{"compound": "ScPd6Sn2", "space_group": "P-62m, no. 189", "method": "r2SCAN-L", "volume per atom [Å³/atom]": 17}
{"compound": "Ca8Pd6CuAg", "space_group": "Fmm2, no. 42", "system": "(100)-plane biaxial strain: -3%", "method": "vdW-DF", "average DOS within approximately ±0.4 eV of the Fermi level [states/eV per atom]": 0.388}
{"compound": "SrMg2Ag4", "space_group": "I4/mmm", "system": "+3% uniaxial strain along [110], other dimensions held", "method": "r2SCAN meta-GGA", "remark": "doubtful", "average DOS within approximately ±0.2 eV of the Fermi level [states/eV per atom]": 0.330}
{"compound": "Ni2GaS4", "space_group": "Fd-3m", "method": "DFT-LDA", "volume per atom [Å³/atom]": 16}
{"compound": "iron antimonate", "space_group": "I41md, no. 109", "method": "HSE06 hybrid DFT", "remark": "doubtful", "direction-averaged hole mass mh (harmonic mean) [mₑ]": 1.126}
{"compound": "double perovskite MgLa2GeO6", "system": "(0001)-plane biaxial strain: -2%", "method": "MACE-MPA-0 (machine-learned potential)", "volume per atom [Å³/atom]": 12}
{"compound": "Ru2As2TeSe", "space_group": "P-1, no. 2", "method": "HSE06 hybrid DFT", "density [g/cm^3]": 8.378, "average distance from each atom to its closest neighbor [Å]": 2.456, "cell length a [Å]": 6.185, "lattice parameter b [Å]": 6.210, "unit-cell edge length c [Å]": 6.267, "Ru-site bond distance averaged over the first neighbor shell [Å]": 2.529}
{"compound": "Ti2FeAuCo2Al2", "space_group": "P-4m2, no. 115", "system": "(001)-plane biaxial strain: -0.75%", "method": "DFT (PBEsol)", "volume per atom [Å³/atom]": 13}
{"compound": "CsRbNiH4", "space_group": "I-4m2, no. 119", "method": "mTASK", "remark": "doubtful", "CBM effective mass [mₑ]": 2.07}
{"compound": "cubic PbVO3", "lab value": "PbVO3 (P4mm): volume = 13.53 Å³/atom (300 K, diffraction)", "method": "HSE06 hybrid DFT", "volume per atom [Å³/atom]": 11}
{"compound": "BaBi2Sc2O7", "space_group": "R32, no. 155", "method": "DFT (PBEsol)", "volume per atom [Å³/atom]": 20}
{"compound": "Cu2SO3", "space_group": "P21/c, no. 14", "system": "(010)-plane biaxial strain: -0.8%", "method": "r2SCAN meta-GGA", "distance from sulfur to the furthest atom in its first coordination sphere [Å]": 1.539, "ε⊥ (normal to the (010) plane) [%]": 0.733}